First-principles data

Q: What does r²SCAN give for the (110) surface of BiSc3(BO3)4 (C2/c)?
A: The γ_surf is 0.94 J/m².

Task: estimate the r2SCAN+rVV10 result for AgCuGaBS4 (No. 17).
Answer: volume 17.3 A^3/atom

Q: What does r²SCAN give for Hf2ON2 (No. 15)?
A: The modulus of rigidity is 105 GPa and the Young's modulus (Y) is 273 GPa.

Q: What does r2SCAN+rVV10 give for an Ag2CdGeTeSe3(001) slab (No. 8)?
A: The γ_surf is 0.35 J/m².

Q: What does GGA-PBEsol give for Y4CoAu3Pb4 (No. 215)?
A: The mass per unit volume is 10.28 g/cm3, the signed distance to the hull of all other phases (positive above) is 53 meV per atom and the D(E_F) is 0.55 per eV per atom.

Task: estimate the r²SCAN result for VReCo2B2 (Pmn21).
Answer: volume 9.5 A^3/atom

Task: estimate the r2SCAN+rVV10 result for a LiMgMnIn12Ga2As16(100) slab (No. 42).
Answer: γ_surf 0.72 J/m²

Task: estimate the r2SCAN+rVV10 result for GeSi2O6 (No. 15).
Answer: modulus of rigidity 28 GPa and Young's modulus (Y) 65 GPa

Task: estimate the HSE result for RbAlTi3O8 (Cm).
Answer: calculated smallest valence-to-conduction band separation at the same k-point 4.28 eV

Task: estimate the r2SCAN+rVV10 result for GaCr14Te28 (No. 147).
Answer: calculated band gap 0.00 eV

Q: What does r2SCAN+U give for AlTi17O36 (No. 119)?
A: The volume is 11.4 A^3/atom.

Task: estimate the r²SCAN result for GdCo3B2 (No. 191) (remark: the magnetic order is undecided).
Answer: maximum local magnetic moment 7.04 Bohr magnetons, saturation magnetisation μ_0M_s 0.00 T and spin polarization ratio at the Fermi energy (absolute value) 0.00 %
Measurements on it find a saturation moment per atom of 1.15 μB (magnetization).

Task: estimate the r2SCAN+rVV10 result for Ca3Ag3Mg4F17 (No. 26).
Answer: incompressibility 72 GPa

Task: estimate the r2SCAN+rVV10 result for MgCdSn2As4 (No. 82).
Answer: crystal elongation from the Wulff construction 1.03, Wulff shape flatness 1, relative area of the most exposed facet family in the Wulff construction 34 %, average surface energy of the equilibrium crystal shape 0.76 J/m², formation energy at a particle size of 5 nm -0.127 eV/atom and sphericity of the equilibrium crystal shape 0.96

Task: estimate the r²SCAN result for the (20-21) surface of K3Na3Ge4O (P63mc).
Answer: γ_surf 0.30 J/m²

Q: What does r²SCAN give for the (001) surface of SiOS (C2)?
A: The γ_surf is 0.03 J/m².

Task: estimate the r2SCAN+rVV10 result for Cs2Rb2PdTe2Cl2 (No. 65).
Answer: incompressibility 23 GPa

Task: estimate the r²SCAN result for a BeGa2GeAs4(102) slab (No. 121).
Answer: γ_surf 0.82 J/m²

Q: What does r²SCAN give for Co2NiCuAl6 (No. 156) (slab: large)?
A: The E_ad of H using r²SCAN is -0.69 eV and the CH3 adsorption energy (r2SCAN) is 0.16 eV.

Task: estimate the r²SCAN result for K5Na24 (No. 164).
Answer: magnetic moment 0.00 μ_B/atom

Q: What does r2SCAN+U give for Hg4Ti6Ta4O25 (P2)?
A: The mass per unit volume is 7.61 g/cm3 and the signed distance to the hull of all other phases (positive above) is 38 meV per atom.

Q: What does r²SCAN give for the (110) surface of CsPd2P4 (I4/mmm)?
A: The work function φ is 3.15 eV.

Task: estimate the HSE result for Ba8Zr3TiSe2S14 (No. 12).
Answer: calculated smallest valence-to-conduction band separation at the same k-point 1.09 eV and calculated band gap including spin-orbit coupling 1.08 eV

Task: estimate the r²SCAN result for UZrC2 (No. 227).
Answer: mass per unit volume 10.30 g/cm3, signed distance to the hull of all other phases (positive above) 6 meV per atom, atomization energy per atom 7.23 eV/atom and D(E_F) 0.42 per eV per atom